{"formula": "orthorhombic TaTi", "sg": "No. 65", "xc": "EAM (force field)", "volume per atom [Å³/atom]": 17.9}
{"formula": "Hf5Zr3Si8", "sg": "C2", "xc": "PBE", "ΔH_f [eV per atom]": -0.86}
{"formula": "hexagonal PbBaP", "sg": "No. 187", "xc": "r2SCAN", "density of electronic states g(E) within roughly 0.2 eV on either side of the Fermi level [states/eV per atom]": 0.348, "Fermi-surface average of v_F [10⁵ m/s]": 6.347}
{"formula": "fluorite TiO2", "xc": "PBE", "remark": "doubtful", "elastic tensor component C11 [GPa]": 590.6}
{"formula": "tetragonal TaLuO4", "sg": "No. 115", "xc": "PBEsol", "remark": "doubtful", "average electron effective mass [m0]": 0.64}
{"formula": "cassiterite (SnO2)", "xc": "revPBE", "min. optical phonon freq. at Γ (imag. as negative) [cm^-1]": 53.98}
{"formula": "trigonal SnZrHfO6", "sg": "No. 156", "xc": "SevenNet-0 (machine-learned potential)", "G_VRH [GPa]": 85.46, "aggregate Young's modulus Y (VRH) [GPa]": 225.8, "elastic tensor component C11 [GPa]": 338.1, "elastic tensor component C12 [GPa]": 136.2, "elastic tensor component C13 [GPa]": 181.3, "elastic tensor component C33 [GPa]": 236.2}
{"formula": "tetragonal AlPb2", "sg": "No. 139", "xc": "PET-OMat-S (machine-learned potential)", "min. optical phonon freq. at Γ (imag. as negative) [cm^-1]": 38.43}
{"formula": "hexagonal Sc2Ca2CAs2", "sg": "No. 187", "case": "+2.4% uniaxial strain along [0001]", "xc": "PBE", "volume per atom [Å³/atom]": 23.8}
{"formula": "tetragonal RuLaSi", "sg": "No. 129", "case": "-4.5% biaxial strain in the (001) plane", "xc": "SevenNet-0 (machine-learned potential)", "remark": "without LO-TO splitting", "highest-frequency Γ mode without LO–TO splitting [cm^-1]": 334}
{"formula": "trigonal AlScCu2O4", "sg": "No. 164", "xc": "PBE", "remark": "doubtful", "harmonic average of the effective mass of holes over crystal directions [m0]": 2.209}
{"formula": "hexagonal Ga3Hf5", "sg": "No. 193", "case": "+2.4% biaxial strain in the (0001) plane", "measured": "unstrained Ga3Hf5 (P63/mcm): volume = 19.48 Å³/atom (diffraction)", "xc": "PBEsol", "volume per atom [Å³/atom]": 19.6}